fluorite-type strontium dichloride (-2.4% uniaxial strain along [110]) was studied in HISS+SOC, where its calculated smallest valence-to-conduction band gap at the same k-point equals 7.430 eV. In experiments on unstrained SrCl2 (Fm-3m), the band gap is 7.5 eV.
Within HSE, CuNbO3 in C2/m (-3% biaxial strain in the (100) plane) is found to have a calculated smallest valence-to-conduction band gap at the same k-point of 2.407 eV, an E<sub>strained</sub> − E<sub>unstrained</sub> of 7.952 meV/atom and an average in-plane stress (σ<sub>xx</sub> + σ<sub>yy</sub>)/2 (tensile > 0) of -3.031 GPa. In the lab, unstrained CuNbO3 (C2/m) shows a smallest direct gap of 2.09 eV (powder, diffuse reflectance).
HfPt<sub>2</sub>O<sub>6</sub> in P-31m was studied in r²SCANh, where its calculated smallest valence-to-conduction band gap at the same k-point equals 2.978 eV.
Within WC, TlSbF<sub>4</sub> in C2 (-1% biaxial strain in the (001) plane) is found to have a calculated smallest valence-to-conduction band gap at the same k-point of 4.271 eV.
Within TASK, hexagonal zinc telluride in P6<sub>3</sub>mc (+1.2% biaxial strain in the (0001) plane) is found to have a calculated smallest valence-to-conduction band gap at the same k-point of 2.521 eV. As measured, ZnTe (P63mc) has a band gap of 2.3 eV (nanostructure, micro-photoluminescence of single nanowires at room temperature).
Within B1WC, Sn<sub>4</sub>Ge<sub>2</sub>SeTe<sub>5</sub> in P3m1 is found to have a calculated smallest valence-to-conduction band gap at the same k-point of 0.687 eV.
magnesium telluride in P4<sub>2</sub>/mnm was studied in GW (G0W0 from r²SCAN), where its calculated smallest valence-to-conduction band gap at the same k-point equals 4.057 eV. In experiments on MgTe (F-43m), the band gap is 3.5 eV (quoted in the Experimental column of Table 1).
Within r²SCAN, CsCdZn<sub>3</sub>As<sub>3</sub> in Pmm2 is found to have a calculated smallest valence-to-conduction band gap at the same k-point of 0.256 eV.
Within HSE, lanthanum(III) sulfide in R-3c is found to have a calculated smallest valence-to-conduction band gap at the same k-point of 3.709 eV. Experimentally, La2S3 (γ, Th3P4-defect structure, I-43d) has an optical gap of 2.9 eV.
Within r²SCANh, In5PAs2Sb2 in Imm2 is found to have a calculated smallest valence-to-conduction band gap at the same k-point of 0.456 eV.
Within r²SCAN0, SrCa4CdSe6 in C2/m (-3.6% biaxial strain in the (010) plane) is found to have a calculated smallest valence-to-conduction band gap at the same k-point of 3.958 eV.
Within sX-LDA, hexagonal cadmium(II) telluride (-0.5% uniaxial strain along [0001]) is found to have a calculated smallest valence-to-conduction band gap at the same k-point of 1.384 eV, an E<sub>strained</sub> − E<sub>unstrained</sub> of 0.202 meV/atom and a uniaxial stress σ (positive in tension) of -0.287 GPa. Experiment gives CdTe (P63mc) a band gap of 1.47 eV (film, UV-Vis absorption).
YBS<sub>3</sub> in C2/m (+1.5% biaxial strain in the (001) plane) was studied in DD-RSH-CAM, where its calculated smallest valence-to-conduction band gap at the same k-point equals 2.796 eV.
BeOsSi in I4mm was studied in HSE, where its calculated smallest valence-to-conduction band gap at the same k-point equals 2.389 eV.
Within HSE12, hexagonal delafossite ScCuO<sub>2</sub> is found to have a calculated smallest valence-to-conduction band gap at the same k-point of 4.207 eV. As measured, ScCuO2 (3-layer polytype, R-3m) has an optical gap of 3.88 eV (powder, UV-vis absorption spectra).
Li<sub>4</sub>AuBr<sub>5</sub> in R3m was studied in vdW-DF-cx, where its calculated smallest valence-to-conduction band gap at the same k-point equals 1.429 eV.
Sr<sub>2</sub>Sc<sub>2</sub>O<sub>5</sub> in C2/m was studied in B1WC, where its calculated smallest valence-to-conduction band gap at the same k-point equals 5.109 eV.
Within HSE, Rb<sub>2</sub>SeCl<sub>4</sub>IBr in I4mm (+1.5% shear strain between [100] and [001]) is found to have a calculated smallest valence-to-conduction band gap at the same k-point of 2.789 eV.
Within DD-PBE0, gallium orthoniobate in C2/m (-0.75% biaxial strain in the (001) plane) is found to have a calculated smallest valence-to-conduction band gap at the same k-point of 6.111 eV.
Within DD-r²SCANH, BaTiNb<sub>2</sub>O<sub>8</sub> in P-3m1 (+3% uniaxial strain along [11-20], other dimensions held) is found to have a calculated smallest valence-to-conduction band gap at the same k-point of 5.647 eV.
Within DD-RSH-CAM, B<sub>3</sub>As<sub>2</sub>Sb in I-4m2 is found to have a calculated smallest valence-to-conduction band gap at the same k-point of 1.503 eV.
Within HSE, Ag<sub>2</sub>NbAsO<sub>6</sub> in P-1 is found to have a calculated smallest valence-to-conduction band gap at the same k-point of 3.516 eV.
Li4CdN2 in R-3m was studied in HSE, where its calculated smallest valence-to-conduction band gap at the same k-point equals 2.424 eV.
Within MS-PBEl, Ra2SeF2 in I4/mmm is found to have a calculated smallest valence-to-conduction band gap at the same k-point of 3.188 eV.
BaCdSe<sub>2</sub>O<sub>6</sub> in R-3 was studied in HSE, where its calculated smallest valence-to-conduction band gap at the same k-point equals 5.704 eV.
Within DFT-LDA, RbPtO<sub>6</sub>I in P312 (+1.6% biaxial strain in the (11-20) plane) is found to have a calculated smallest valence-to-conduction band gap at the same k-point of 2.028 eV.
Tl<sub>3</sub>TeBr in C2/m (-1.5% biaxial strain in the (100) plane) was studied in HSEsol, where its calculated smallest valence-to-conduction band gap at the same k-point equals 1.297 eV.
Within WC, silver sesquioxide in Fdd2 is found to have a calculated smallest valence-to-conduction band gap at the same k-point of 0.404 eV.
Within HSE, SrAlInSnO<sub>6</sub> in R3 (-2% biaxial strain in the (11-20) plane) is found to have a calculated smallest valence-to-conduction band gap at the same k-point of 4.660 eV.
Within DD-r²SCANH, CdGa<sub>4</sub>P<sub>4</sub>Se in R3m (+0.5% uniaxial strain along [0001]) is found to have a calculated smallest valence-to-conduction band gap at the same k-point of 2.265 eV.
rock salt zinc monoxide was studied in HSE, where its calculated smallest valence-to-conduction band gap at the same k-point equals 3.861 eV. Experimentally, ZnO (P63mc) has a band gap of 3.2 eV (bulk).
Pb2ZnS3 in Cmcm (on the lattice of Pb2CdS3) was studied in HSE, where its calculated smallest valence-to-conduction band gap at the same k-point equals 1.663 eV.